DFT results

## orthorhombic BaI2 [Pnma]
SCAN results
mean atomic volume: 42.8 Å3/atom
expt.: volume = 42.18 Å³/atom (diffraction)

## M-fergusonite samarium niobate
revPBE+D3 results
remark: of the electrons alone, at long wavelengths
refractive index: 2.18
birefringence: 0.113

## C15 HfZn2 [Fd-3m]
LAK results
mean atomic volume: 16.9 Å3/atom
expt.: volume = 16.34 Å³/atom (diffraction)

## zircon-type LuVO4 [I41/amd], on the r2SCAN structure
r2SCAN0 results
computed energy gap: 5.53 eV
expt.: band gap = 3.8 eV (single crystal)

## monoclinic boron sulfide
LDA results
computed energy gap: 1.59 eV
expt.: B2S3 (phase not stated): band gap = 3.7 eV

## defect chalcopyrite HgIn2Te4 [I-4, No. 82]
PBEsol results
unit-cell parameter a: 6.249 Å
lattice constant c: 12.347 Å
expt.: a = 6.186, c = 12.37 Å (defect chalcopyrite, 298 K, structure assignment uncertain)

## chalcopyrite silver aluminum sulfide, structure from r2SCAN relaxation
mBJ results
computed energy gap: 3.16 eV
expt.: band gap = 3.13 eV (single crystal, room-temperature gap)

## A15 V3Sn [Pm-3n]
PET-OMat (a learned potential that was trained on PBE), at its own relaxed structure and not DFT's results
mean atomic volume: 15.3 Å3/atom
expt.: volume = 15.44 Å³/atom (diffraction)

## K2AgIn3Se6 [C2/c, No. 15]
r2SCAN results
enthalpy of formation: -0.93 eV/atom

## hcp thulium [P63/mmc, No. 194]
revTPSS results
single-crystal elastic constant C33: 97.6 GPa
single-crystal elastic constant C44: 32.1 GPa
single-crystal elastic constant C66: 32.6 GPa
expt.: C33 = 81.5 GPa (ultrasonic velocities at room temperature), C44 = 28.2 GPa (ultrasonic velocities at room temperature)

## Heusler Mn2VGa [Fm-3m]
r2SCANh results
net magnetic moment μ: 1.25 μ_B/atom
expt.: saturation moment per atom = 0.47 μB (L21, at 4.2 or 5 K)

## double perovskite strontium yttrium tantalate
HSE06+D3 results
unit-cell parameter a: 5.747 Å
lattice parameter b: 5.829 Å
lattice constant c: 9.971 Å
lattice parameter β: 125.02 °

## HgCl [I4/mmm]
revPBE+D3 results
enthalpy of formation: -0.63 eV/atom
expt.: formation enthalpy = -265.22 kJ/mol for Hg2Cl2 (298 K)

## titanium silicon carbide MAX phase
OFR2 results
unit-cell parameter a: 3.062 Å
lattice constant c: 17.602 Å
expt.: a = 3.066 Å (powder, X-ray diffraction)

## Ag2In2GeSe6 [Cc, No. 9], r2SCAN+rVV10 optimized structure
G₀W₀@r2SCAN, plus r2SCAN's shift by spin-orbit coupling results
computed smallest valence-to-conduction band separation at the same k-point: 1.49 eV
expt.: band gap = 1.62 eV (100 K, optical absorption edge)

## laurite (ruthenium disulfide)
PBE results
enthalpy of formation: -0.56 eV/atom
expt.: formation enthalpy = -48.1 kcal/mol (298 K)

## dimorphite (tetraarsenic trisulfide)
MS2 results
bulk modulus: 5 GPa
expt.: bulk modulus = 17 GPa (dimorphite, isothermal, static compression)

## o-Fe7C3 [Pnma, No. 62]
PBE0 results
remark: it relaxed far from the starting structure
mean atomic volume: 9.9 Å3/atom
expt.: volume = 9.31 Å³/atom (diffraction)

## LaOBr (lanthanum oxybromide) [P4/nmm, No. 129]
HSE06 results
mean atomic volume: 23.6 Å3/atom
expt.: volume = 21.07 Å³/atom (diffraction)

## NaCl-type barium selenide
LAK results
mean atomic volume: 37.8 Å3/atom
expt.: volume = 35.94 Å³/atom (diffraction)

## KV4O10 [Cmcm, No. 63]
revPBE results
remark: it relaxed far from the starting structure; without LO-TO splitting
highest Γ-point phonon frequency: 1037 1/cm

## YAu3 [Pmmn, No. 59]
PBE results
enthalpy of formation: -0.73 eV/atom

## hexagonal gallium nitride
PET-OMat, harmonic, on a structure that the potential relaxed and DFT didn't results
remark: without LO-TO splitting
highest Γ-point phonon frequency: 666 1/cm
expt.: highest zone-centre phonon = 692 cm⁻¹ (300 K, inelastic x-ray scattering)

## BaMnF4 [Cmc21]
LDA results
μ_spin(Mn): 3.96 Bohr magnetons
expt.: ordered moment = 4.8 μB (for Mn, neutron diffraction)